TlCaF3 (space group Pm-3m); DFT (PBEsol); V/N 17 Å3/atom
WSiC₂ (space group P3m1, No. 156), +4.5% [11-20]/[1-100] shear strain; DFT (PBEsol); N(E) within ~0.2 eV of EF 0.380 states/eV per atom; ΔE vs. the undeformed cell 8.250 meV/atom; σ_shear 5.280 GPa
AlGa₅P₆ (space group C222, No. 21), biaxially strained by -2.4% in the (001) plane; PBEsol+D3(BJ); V/N 20 Å3/atom
4H-Ge (space group P63/mmc), +2% biaxial strain in the (0001) plane, other dimensions held; GFN1-xTB (tight binding) (remark: without LO-TO splitting); highest-frequency Γ mode without LO–TO splitting 207 cm⁻¹; vs expt.: unstrained Ge (diamond, Fd-3m): highest zone-centre phonon = 300.7 cm⁻¹ (single crystal, 298 K, Raman scattering)
Al₉Cu₂Ni₂Ti₂ (space group P3m1, No. 156); EAM (force field); V/N 17 Å3/atom
ordered WS₁.₂₅Se₀.₇₅ (space group P3m1, No. 156), (0001) in-plane biaxial strain of -3%, no out-of-plane cell relaxation; GFN1-xTB (tight binding); computed Eg^dir 1.799 eV
ordered Ta₀.₅Nb₀.₅P (space group Imm2, No. 44), under uniaxial strain of -1% in the [100] direction; MACE-MPA-0 (machine-learned potential); ΔE vs. the undeformed cell 1.469 meV/atom; applied uniaxial stress (σ > 0 for tension) -3.051 GPa
InAl₂N₃ (space group I4/mmm, No. 139); DFT (PBEsol); ρ 5.860 g/cm^3; average nearest-neighbor distance 2.021 angstrom; a-axis length 3.050 angstrom; cell parameter along the c axis 12.84 angstrom; ⟨dNN⟩ (Al site, 6-fold coordination) 2.133 angstrom
rock-salt cadmium sulfide, biaxially strained by +3% in the (001) plane; DFT (r2SCAN); lowest zone-center optical phonon frequency (negative if imaginary) 65.82 cm⁻¹
4H-barium ruthenate (space group P6₃/mmc, No. 194), biaxially strained by -1.5% in the (0001) plane; DFT (PBEsol); strain perpendicular to the (0001) plane 0.947 %
Co₂Fe₂Mn (space group Fmmm, No. 69); MACE-MPA-0 (machine-learned potential) (remark: doubtful: it relaxed to a cell whose proportions differ from the given one's by over 8%); G_Hill 69.51 GPa; VRH-averaged elastic modulus E 181.9 GPa; νH 0.308; longitudinal sound speed in the polycrystalline material 5.506 km s⁻¹; transverse wave speed cT in a polycrystalline solid 2.899 km s⁻¹; Debye temperature derived from elastic moduli 428.5 K
TaTiO₄ (space group I-4m2, No. 119); DFT (PBE); net spin moment 0.1 Bohr magnetons per atom
Al₂Ga₂N₂AsP (space group P2, No. 3), biaxially strained by +1% in the (001) plane; DFT (r2SCAN); maximum first-shell P–neighbour separation r_max 2.321 angstrom; strain perpendicular to the (001) plane -0.900 %
Pb₃Si₅ (space group P3m1, No. 156), cell parameters taken from Pb₃Ge₅; DFT-LDA; N(E) within ~0.2 eV of EF 0.320 states/eV per atom
PbSi₇C₈ (space group P3m1, No. 156), under uniaxial strain of -3% in the [0001] direction; DFT (PBE); ΔE vs. the undeformed cell 15.43 meV/atom; applied uniaxial stress (σ > 0 for tension) -14.59 GPa
Ni₅Lu (space group P6/mmm, No. 191); DFT (PBE); net spin moment 0.3 Bohr magnetons per atom
HfVO4 (space group Pmn21); MACE-MPA-0 (machine-learned potential) (remark: without LO-TO splitting); highest-frequency Γ mode without LO–TO splitting 630 cm⁻¹
fluorite-type cobalt disilicide (space group Fm-3m, No. 225); DFT (PBEsol); N(E) within ~0.2 eV of EF 0.338 states/eV per atom; average Fermi velocity 7.564 10⁵ m/s; Drude plasma energy ħω_p averaged over directions 6.468 eV; ρ0λ averaged over transport directions 9.204 10⁻¹⁶ Ω m²; vs expt.: plasma energy = 5.8 eV (optical)
Sn2SSe3, sheet; DFT-LDA (remark: doubtful); electron affinity χ 5.6 eV
Sn₅SbAs₆ (space group Cm, No. 8), biaxially strained by +0.5% in the (100) plane; DFT (PBE); maximum first-shell Sb–neighbour separation r_max 2.794 angstrom; strain perpendicular to the (100) plane -0.486 %
Pt₅Pd₄Fe₂Mn (space group Pmm2, No. 25), under uniaxial strain of -1% in the [010] direction; CHGNet 0.3.0 (machine-learned potential); V/N 15 Å3/atom
ordered HfSn₀.₅Si₀.₅O₄ (space group I-4m2, No. 119); DFT (PBE); bulk modulus B 197 GPa
ordered Hg₀.₅Zn₀.₅Se (space group P3m1, No. 156); PET-MAD-S 1.6 (machine-learned potential); formation energy -0.5 eV atom⁻¹
GaBNAs (space group P3m1, No. 156), cell parameters taken from GaBNP; r2SCAN+rVV10; N(E) within ~0.2 eV of EF 0.233 states/eV per atom; average Fermi velocity 9.999 10⁵ m/s
TaHf₂Se₆, 2D form, isotropic in-plane strain of +3.2%; DFT-LDA; work function φ 5.2 eV
SnPdCuAu (space group P3m1, No. 156); DFT (PBEsol); a-axis length 4.064 angstrom; cell parameter along the c axis 5.101 angstrom; ρ 11.05 g/cm^3; average nearest-neighbor distance 2.530 angstrom
Cs2Se (space group P63/mmc); PBE+D3; computed Eg^dir 1.747 eV
PbGeTi₂O₆ (space group P4/mmm, No. 123); DFT (PBEsol); bulk modulus B 193 GPa
ordered SnSe₁.₂₅S₀.₇₅ (space group Cm, No. 8), under uniaxial strain of +1% in the [100] direction; DFT (PBE); maximum first-shell Sn–neighbour separation r_max 2.753 angstrom; average lateral strain -0.210 %
KF (space group Fm-3m), -1% uniaxial strain along [001]; PBE+D3(BJ) (remark: without LO-TO splitting); highest-frequency Γ mode without LO–TO splitting 199 cm⁻¹; vs expt.: unstrained KF (Fm-3m): highest zone-centre phonon = 185.8 cm⁻¹
ordered Sn₀.₅Si₀.₅S₂ (space group I-4, No. 82); DFT (PBEsol); harmonic average of the effective mass of holes over crystal directions 0.758 m_0
Sc₃B₅N₈ (space group C2, No. 5), cell parameters taken from Al₃B₅N₈; DFT (PBE) (remark: doubtful); harmonic average of the effective mass of holes over crystal directions 1.661 m_0